First-principles data

| Compound | Symmetry | Functional | Remark | Highest phonon wavenumber at q = 0 (without LO–TO splitting) [cm⁻¹] | experimental value |
|---|---|---|---|---|---|
| NiSO4 | P21/m | r²SCAN+U+rVV10 | without LO-TO splitting | 1232 | - |
| EuI2 | Pbca | r²SCAN+rVV10 | without LO-TO splitting | 127 | - |
| Li8Nb2O9 | P-1 | r2SCAN | without LO-TO splitting | 827 | - |
| RbRa2Ni2F9 | R3m | r²SCAN+U | without LO-TO splitting | 477 | - |
| Sc3Ni2Si3 | Cmcm | r2SCAN | without LO-TO splitting | 390 | - |
| GdLu7O12 | I212121 | r2SCAN | without LO-TO splitting | 611 | - |
| BiCu2O4 | Fddd | r2SCAN | has imaginary modes; without LO-TO splitting | 593 | - |
| CoO2 | C2/m | r²SCAN+U+rVV10 | without LO-TO splitting | 615 | - |
| α-Cu(NO3)2 | - | r2SCAN | without LO-TO splitting | 1529 | - |
| InCrWO6 | P-31c | r²SCAN+U | without LO-TO splitting | 813 | - |
| K2LiRhCl6 | P-3m1 | r²SCAN+rVV10 | has imaginary modes; without LO-TO splitting | 369 | - |
| CsGdP4O12 | P21/c | r2SCAN | without LO-TO splitting | 1322 | - |
| BaCa2MgTe4 | Cmcm | r²SCAN+rVV10 | has imaginary modes; without LO-TO splitting | 289 | - |
| K3Ta(O2)4 | I-42m | r2SCAN | without LO-TO splitting | 901 | highest zone-centre phonon = 833 cm⁻¹ (powder, room-temperature Raman) |
| Sc2InIrO8 | Cmmm | r2SCAN | without LO-TO splitting | 782 | - |
| CoRuF6 | R-3 | r²SCAN+U | without LO-TO splitting | 614 | - |